{"compound": "SnGe3Te4", "space_group": "R-3m, no. 166", "method": "N12", "V/N [Å^3/atom]": 27}
{"compound": "Nb4GaC2P", "space_group": "P-6m2, no. 187", "system": "pressurized to 1.5 GPa", "method": "PBEsol", "R(589 nm) [%]": 50.65, "refractive index at 589 nm": 3.902, "k at 589 nm": 2.756, "refractive index at 193 nm": 2.222, "k at 193 nm": 2.533}
{"compound": "RhCu5", "space_group": "P4/mmm, no. 123", "method": "LAK", "remark": "doubtful: it includes the strain energy of another functional's geometry", "total energy with respect to the C2/m structure [meV per atom]": 27.98}
{"compound": "YGa3Al2N6", "space_group": "C222", "method": "r2SCAN", "ρ [g/cm³]": 5.003, "average nearest-neighbour interatomic distance [Å]": 1.950, "cell parameter a [Å]": 4.561, "b-axis length [Å]": 13.79, "unit cell dimension c [Å]": 4.603, "average of the 4 shortest interatomic distances from the Y site [Å]": 2.190}
{"compound": "W2Co3PtNi2", "space_group": "Pmm2, no. 25", "system": "-1.5% [001] uniaxial strain", "method": "PET-OMat-S (machine-learned potential)", "strain energy [meV per atom]": 2.173, "uniaxial stress (tension positive) [GPa]": -3.871}
{"compound": "PdAgCuO4", "space_group": "Imma, no. 74", "system": "ε_biax = -0.5% in the (001) plane", "method": "PBEsol", "V/N [Å^3/atom]": 12}
{"compound": "HfVSe3Te", "space_group": "Pm, no. 6", "system": "alternating spin-up and spin-down (001) planes", "method": "HSEsol", "magnetization M [μB/atom]": 0.0}
{"compound": "L12 CoPt3", "measured": "saturation moment per atom 0.7 μB", "method": "LDA (VWN)", "magnetization M [μB/atom]": 0.7}